crystal	symmetry	method	atomic volume [A^3/atom]	measured
orthorhombic CsCuO₂	#63	DFT (PBEsol)	21.5	volume = 21.59 Å³/atom (diffraction)
tetragonal Ca₂TiSiO₆	#123	DFT (PBEsol)	10.3	Ca2TiSiO6 (Fm-3m): volume = 10.17 Å³/atom (diffraction)